Simulation summary

Pd5Cl14 (palladium chloride) (No. 2) by r2SCAN+rVV10 => volume 23.3 Å³ per atom
NiTa2O6 (P42/mnm) by PBE => volume 11.6 Å³ per atom; vs experimental value: volume = 11.33 Å³/atom (diffraction)
Mn2OCl2 (F222) by r2SCAN => volume 20.3 Å³ per atom
VAlBO4 (No. 63) by r2SCAN+U => volume 9.1 Å³ per atom
Rh-Sn compound Rh2Sn (No. 194) by r2SCAN => volume 15.8 Å³ per atom; vs experimental value: Rh2Sn (Pnma): volume = 15.94 Å³/atom (diffraction)
Na2Ga4O7 (sodium gallium oxide) (No. 147) by r2SCAN => volume 11.6 Å³ per atom
Nd5Tl4 (P63/mcm) by PBE => volume 30.9 Å³ per atom
Hf2VF10 (hafnium vanadium fluoride) (No. 47) by r2SCAN+U => volume 16.4 Å³ per atom
TlInF2 (C2/c) by r2SCAN+rVV10 => volume 19.7 Å³ per atom
Fe2CaO2S2 (No. 14) by r2SCAN => volume 18.1 Å³ per atom
Li4BeN2 (Immm) by r2SCAN => volume 11.5 Å³ per atom
NaAg2EuTe4 (sodium silver europium telluride) (No. 107) by r2SCAN+rVV10 => volume 27.2 Å³ per atom
K4V7SbO20 (Pm) by r2SCAN+U => volume 14.7 Å³ per atom
MnCo4P (manganese cobalt phosphide) (No. 160) by r2SCAN => volume 11.4 Å³ per atom
CsAuF4 (cesium tetrafluoroaurate) (No. 127) by r2SCAN => volume 21.5 Å³ per atom
CuReO4 (copper(I) perrhenate) (No. 82) by r2SCAN => volume 22.8 Å³ per atom
K2Mg2AsP (P4/nmm) by r2SCAN+rVV10 => volume 25.4 Å³ per atom
TlInCl2 (P21) by r2SCAN+rVV10 => volume 29.8 Å³ per atom
NaGaH4 (sodium tetrahydrogallate) (No. 20) by r2SCAN => volume 13.0 Å³ per atom; vs experimental value: NaGaH4 (Cmcm): volume = 13.32 Å³/atom (diffraction)
KSbSe2 (No. 15) by HSEsol => volume 31.9 Å³ per atom; vs experimental value: KSbSe2 (P-1): volume = 30.48 Å³/atom (diffraction)
Ti2VO5 (titanium vanadium oxide) (No. 63) by r2SCAN+U => volume 11.6 Å³ per atom
Zr2SiP6 (No. 189), no spin by r2SCAN => volume 17.1 Å³ per atom
LaRh2Ge2 (I4/mmm) by r2SCAN => volume 18.7 Å³ per atom
TlBiO2 (thallium bismuth oxide) (No. 144) by r2SCAN => volume 25.2 Å³ per atom
Li3CrF6 (lithium chromium fluoride) (No. 148) by r2SCAN+U => volume 10.2 Å³ per atom
NaEu2ReH6 (sodium europium rhenium hydride) (No. 225) by r2SCAN => volume 11.7 Å³ per atom
KLi2AlH6 (I4/mmm) by r2SCAN => volume 12.8 Å³ per atom
TaBeB2 (tantalum beryllium boride) (No. 63) by r2SCAN => volume 8.8 Å³ per atom
CsPdF3 (cesium palladium fluoride) (No. 194) by r2SCAN => volume 19.5 Å³ per atom
BaTbAgS3 (barium terbium silver sulfide) (No. 12) by r2SCAN => volume 24.9 Å³ per atom
TiPdSb (titanium palladium antimonide) (No. 129) by PBE => volume 18.7 Å³ per atom
filled skutterudite Fe4ThP12 by r2SCAN => volume 13.9 Å³ per atom; vs experimental value: volume = 13.96 Å³/atom (diffraction)